First-principles data

| formula | symmetry | system | theory | remark | result | experimental value |
|---|---|---|---|---|---|---|
| copper metasilicate (CuSiO3) | Pmma | substitutional Zn impurity at the Cu site (Zn_Cu), 1 out of 8 | rVV10 | not the ground state; doubtful | computed widest gap in the density of states around EF 1.201 eV | undoped CuSiO3 (dehydrated dioptase, R-3): band gap = 3.52 eV (powder, 300 K, UV-VIS reflectance) |
| Rb3MgH5 | I4/mcm | - | DD-r2SCANH | - | computed widest gap in the density of states around EF 5.757 eV; computed gap between the highest occupied and lowest unoccupied levels 5.757 eV | - |
| Zr4SnSe10 | - | neutral missing Se atom (v_Se) (site 1 of 5) in a sheet, supercell size: 30 atoms | HSE12 | - | computed widest gap in the density of states around EF 0.987 eV; computed gap between the highest occupied and lowest unoccupied levels 0.107 eV | - |
| chalcopyrite cadmium silicon arsenide | I-42d | - | HSE06 | - | computed widest gap in the density of states around EF 1.425 eV; computed gap between the highest occupied and lowest unoccupied levels 1.425 eV | band gap = 1.55 eV |
| beta-B3Si | - | - | B1WC | - | computed widest gap in the density of states around EF 2.255 eV; computed gap between the highest occupied and lowest unoccupied levels 2.255 eV | band gap = 2.0 eV (diffuse reflectance) |
| Li2MgMnF6 | R3 | substitutional Pt impurity at the Li site (Pt_Li) (site 1 of 2), 1 out of 8 | HSE06 | doubtful | computed widest gap in the density of states around EF 2.523 eV | - |
| HfGe2Si3N8 | C2/m | - | AM05 | - | computed widest gap in the density of states around EF 1.266 eV; computed gap between the highest occupied and lowest unoccupied levels 1.266 eV | - |
| ordered ZnS0.2Te0.8 | Cm | substitutional I impurity at the Te site (I_Te) (site 2 of 2), 1 out of 12 | HSE06 | - | computed widest gap in the density of states around EF 1.862 eV; computed gap between the highest occupied and lowest unoccupied levels 0.000 eV | - |
| trigonal GST-147 | - | - | r2SCAN0 | - | computed widest gap in the density of states around EF 0.967 eV; computed gap between the highest occupied and lowest unoccupied levels 0.967 eV | GeSb4Te7 (amorphous): optical gap = 0.5 eV (film, optical transmission) |
| ZrWMoS6 | - | neutral Mo-on-S antisite (Mo_S) (next to 2 Mo and 1 W) in a sheet, supercell size: 27 atoms | HSE06 | doubtful: the result may have an error that comes from the set-up or the analysis | computed widest gap in the density of states around EF 0.294 eV | - |
| InSiS3 | - | atomically thin sheet | HSE06 | - | computed widest gap in the density of states around EF 2.419 eV; computed gap between the highest occupied and lowest unoccupied levels 2.419 eV | - |
| orthorhombic magnesium silicon nitride | Pna2_1 | substitutional Ge impurity at the N site (Ge_N) (site 2 of 2), 1 out of 16 | GW (G0W0@r2SCAN) | - | computed widest gap in the density of states around EF 2.112 eV; computed gap between the highest occupied and lowest unoccupied levels 1.696 eV | undoped MgSiN2 (Pna21): band gap = 5.6 eV (X-ray emission and absorption) |
| Tl3TeO3F3 | R3 | - | HSE06 | - | computed widest gap in the density of states around EF 4.190 eV; computed gap between the highest occupied and lowest unoccupied levels 4.190 eV | - |
| cinnabar-type cadmium telluride | P3_121 | substitutional Zn impurity at the Cd site (Zn_Cd), 1 out of 12 | vdW-DF | - | computed widest gap in the density of states around EF 0.251 eV; computed gap between the highest occupied and lowest unoccupied levels 0.251 eV | undoped CdTe (F-43m): band gap = 1.5 eV (bulk) |
| silicon diselenide (SiSe2) | P2_1/c | substitutional Rh impurity at the Si site (Rh_Si) (site 2 of 2), 1 out of 8 | LDA | - | computed widest gap in the density of states around EF 0.594 eV; computed gap between the highest occupied and lowest unoccupied levels 0.000 eV | undoped SiSe2 (phase not stated): band gap = 2.4 eV |
| PdSi3P4 | I-42m | substitutional B impurity at the Si site (B_Si) (site 2 of 2), 1 out of 12 | MS2 | - | computed widest gap in the density of states around EF 0.487 eV; computed gap between the highest occupied and lowest unoccupied levels 0.000 eV | - |
| Zn4HfSnO8 | P2/m | neutral interstitial O (O_i), supercell size: 28 atoms | sX-LDA | - | computed widest gap in the density of states around EF 3.309 eV; computed gap between the highest occupied and lowest unoccupied levels 3.309 eV | - |
| Ba2SrB2O6 | R-3m | substitutional Y impurity at the Sr site (Y_Sr), 1 out of 4 | LDA | - | computed widest gap in the density of states around EF 3.379 eV; computed gap between the highest occupied and lowest unoccupied levels 0.000 eV | - |
| ordered PbS0.5Se0.5 | Pm | neutral missing Pb atom (v_Pb) (site 1 of 6), supercell size: 24 atoms | HSE06 | - | computed widest gap in the density of states around EF 0.677 eV; computed gap between the highest occupied and lowest unoccupied levels 0.000 eV | undoped PbS0.5Se0.5 (alloy, Fm-3m): band gap = 0.33 eV (300 K) |
| ordered ZnS0.1Te0.9 | P1 | neutral missing Te atom (v_Te) (site 6 of 9), supercell size: 40 atoms | LC-ωPBE | - | computed widest gap in the density of states around EF 6.001 eV; computed gap between the highest occupied and lowest unoccupied levels 6.001 eV | - |
| Ga3AlAsSb3 | P1 | - | HSE06 | - | computed widest gap in the density of states around EF 0.491 eV; computed gap between the highest occupied and lowest unoccupied levels 0.491 eV | - |
| rutile GeO2 | P42/mnm | Ru substituting for Ge, 1 in 8 | DD-RSH-CAM | - | computed widest gap in the density of states around EF 4.705 eV; computed gap between the highest occupied and lowest unoccupied levels 4.705 eV; total magnetic moment per cell 2 μB; largest on-site spin moment 1.411 μB | undoped GeO2 (rutile, P42/mnm): band gap = 4.68 eV |
| ZrTi2O6 | C2 | - | HSE06 | - | computed widest gap in the density of states around EF 5.475 eV; computed gap between the highest occupied and lowest unoccupied levels 5.475 eV | - |
| Nb2Co2GaBi | I-42d | neutral Bi-on-Ga antisite (Bi_Ga), supercell size: 24 atoms | HSE06 | - | computed widest gap in the density of states around EF 1.152 eV; computed gap between the highest occupied and lowest unoccupied levels 0.000 eV | - |
| Cs2KCuF6 | Fm-3m | substitutional S impurity at the F site (S_F), 1 out of 24 | r2SCAN+D4 | - | computed widest gap in the density of states around EF 0.570 eV; computed gap between the highest occupied and lowest unoccupied levels 0.000 eV | - |
| ScAgH4Cr2O10 | P-1 | neutral interstitial H (H_i), supercell size: 36 atoms | PBEsol | - | computed widest gap in the density of states around EF 1.154 eV; computed gap between the highest occupied and lowest unoccupied levels 0.199 eV | - |
| Rh2O3(II)-type ferric oxide | - | - | HSE06 | - | computed widest gap in the density of states around EF 2.180 eV; computed gap between the highest occupied and lowest unoccupied levels 2.180 eV; largest on-site spin moment 4.181 μB | Fe2O3 (phase not stated): band gap = 2.2 eV (bulk); Fe2O3 (α, corundum, R-3c): ordered moment = 5 μB (for Fe, approximate, neutron diffraction) |
| Ag2GeS3 | Cm | substitutional Pb impurity at the Ag site (Pb_Ag), 1 out of 12 | HSE06 | doubtful: a missing or small moment may come from starting with too little spin, or none | computed widest gap in the density of states around EF 1.034 eV; computed gap between the highest occupied and lowest unoccupied levels 0.000 eV | undoped Ag2GeS3 (Cmc21): band gap = 1.98 eV (optical absorption edge) |
| Bi2Ge2O7 | C2/m | substitutional Se impurity at the O site (Se_O) (site 2 of 3), 1 out of 21 | HSE06 | - | computed widest gap in the density of states around EF 3.083 eV; computed gap between the highest occupied and lowest unoccupied levels 3.083 eV | - |
| ordered Sn0.75Si0.25O2 | Immm | neutral missing Sn atom (v_Sn) (site 1 of 2), supercell size: 36 atoms | HSE06 | - | computed widest gap in the density of states around EF 1.659 eV; computed gap between the highest occupied and lowest unoccupied levels 0.000 eV; total magnetic moment per cell 4 μB; largest on-site spin moment 0.565 μB | - |
| TlGaO2 | Ima2 | substitutional Pb impurity at the Tl site (Pb_Tl), 1 out of 8 | r2SCAN+rVV10 | - | computed widest gap in the density of states around EF 2.484 eV; computed gap between the highest occupied and lowest unoccupied levels 0.000 eV | - |
| NbVO5 | Pnma | Ge substituting for Nb, 1 in 4 | TM | - | computed widest gap in the density of states around EF 2.123 eV; computed gap between the highest occupied and lowest unoccupied levels 0.000 eV | - |